First-principles data

A sheet of Hf2SSe3 (P2/m) (2 layers) was studied in HISS+SOC, where its theoretical minimum direct band gap equals 1.534 eV. In experiments on bulk Hf2SSe3 (alloy, P-3m1), the band gap is 1.35 eV (300 K, optical absorption edge).